Simulation summary

DFT-HSE06 predicts that HgCdSi2As4 [I-4] has a calculated Eg^dir of 0.97 eV.
r²SCAN+rVV10 predicts that orthorhombic AcLuS3 [Cmcm] has a modulus of rigidity of 41 GPa and a tensile modulus of 106 GPa.
DFT-HSE06 gives tetragonal AlInTe2 [I4/mcm] a calculated band gap of 0.20 eV.
DFT-r2SCAN predicts that cubic FeSi7H6 [P-43m] has a net magnetization of 0.00 Bohr magnetons per atom.
r²SCANh predicts that monoclinic Ag24CAs7HS31 [Cm] has a calculated band gap of 1.50 eV.
DFT-r2SCAN gives Ni6Ag3Cd2In13 [P3m1] a density of 8.45 g/cm³, an E_coh per atom of 3.04 eV per atom and a N(EF) of 0.324 per eV per atom.
DFT-r2SCAN gives Ni11B8 [Pbam] an enthalpy of formation of -0.21 eV per atom.
RPBE predicts that the (111) surface plane of tetragonal NiGe2 (nickel digermanide) [P4/mbm] has a RPBE ΔE_ads(*C) of 3.22 eV, an energy of adsorption of CH3 (GGA-RPBE) of 0.57 eV and a C adsorption energy minus CH3 adsorption energy (RPBE) of 2.65 eV.
DFT-r2SCAN predicts that monoclinic TiRbO3 (111) [C2/m] has a specific surface energy of 0.46 J m⁻².
r²SCAN+rVV10 predicts that the (001) surface of B2SO6 [C2] (remark: may be polar) has a specific surface energy of 1.90 J m⁻².
DFT-r2SCAN predicts that CaLa2ZrO6 [P21] has an enthalpy of formation of -3.59 eV per atom.
DFT-r2SCAN gives tetragonal CuPt [P4/mmm] a density of 15.93 g/cm³, a signed distance to the hull of all other phases (positive above) of 31 meV atom⁻¹, an E_coh per atom of 4.94 eV per atom and a N(EF) of 0.79 per eV per atom. Experiment gives CuPt (rhombohedral mineral, R-3m) a density of 15.63 g/cm³ (calculated from X-ray cell).
DFT-HSE06 predicts that rhombohedral CaPbO3 (calcium metaplumbate) [R3c] has a calculated band gap of 1.86 eV.
r²SCAN+rVV10 gives tetragonal Co3MgCa2NaSi3 [P4/nmm] a calculated band gap of 0.00 eV.
r²SCANh gives Sb32O47Se [P1] a calculated SOC-corrected band gap of 2.90 eV, a density of 5.54 g/cm³ and a signed distance to the hull of all other phases (positive above) of 30 meV atom⁻¹.
DFT-r2SCAN gives orthorhombic Fe8NiTe8 [Cmm2] a modulus of rigidity of 19 GPa and a tensile modulus of 46 GPa.
r²SCAN+D4 predicts that trigonal MoTeSe [P-3m1] has a density of 7.20 g/cm³ and a signed distance to the hull of all other phases (positive above) of 29 meV atom⁻¹.
DFT-r2SCAN gives tetragonal Os4Ta3Li [I41/amd] a B0 of 267 GPa.
r²SCAN+rVV10 gives orthorhombic Zn2HgTe3 [Imm2] a net magnetization of 0.00 Bohr magnetons per atom.
r²SCAN, with faces that a learned potential relaxed and DFT didn't predicts that tetragonal MgNd2Ge2 [P4/mbm] (face: (0 0 1)) has a 5 nm particle formation energy from slabs optimized with a machine learning potential rather than DFT of -0.610 eV per atom.
r²SCAN+rVV10 predicts that hexagonal Bi2SnRh3 [P6/mmm] has a B0 of 131 GPa.
r²SCAN+rVV10 predicts that the (211) surface of CrB2O6 [I-42m] (no spin) (remark: may be polar) has a specific surface energy of 0.41 J m⁻².
HSE06 with spin-orbit coupling where it matters, at 300 K gives tetragonal Ti4Sr3BaO12 [I4mm] an n-type DOS effective mass md* at the HSE06 level of 1.06 m_e.
r²SCAN+rVV10 gives trigonal Hf2Tl3BBi2 [P-3m1] a mean atomic volume of 25.5 Å3/atom.
DFT-r2SCAN gives orthorhombic InSc3O2 (101) [Pmmn] a work function of 3.51 eV.
DFT-r2SCAN gives tetragonal ZnTi2Sb3 [P42/nmc] a highest magnetic moment on any atom of 0.39 μB, a μ0M of 0.10 T, an unsigned degree of spin polarisation at EF of 17 % and an energy of the lowest non-ferromagnetic order relative to the ferromagnetic state of 7 meV per magnetic atom.
DFT-HSE06 predicts that monoclinic TaSbO5 [P2/c] has a calculated band gap of 2.21 eV.
DFT-HSE06 gives orthorhombic CrSbSe3 (chromium antimony triselenide) [Pnma] a calculated band gap of 1.24 eV. Measurements on it find a band gap of 0.7 eV (polycrystal, resistivity against temperature).
DFT-r2SCAN gives neutral V(Zn) in tetragonal ZnLa2BaO5 [I4/mcm] a vacancy-induced change in total magnetic moment of 2 μB.
DFT-r2SCAN predicts that hexagonal Zn3Ni (10-10) [P63/mmc] (remark: on (10−10), next to Ni) has a final-state energy for H2 dissociation onto adjacent sites (r2SCAN) of -0.12 eV.
DFT-r2SCAN gives a neutral O vacancy in Tl2Ag5O6 [P-31m] (O-rich) a defect formation energy of 0.76 eV.
DFT-r2SCAN gives Sr7Ag24BeF48 [P1] an enthalpy of formation of -2.06 eV per atom.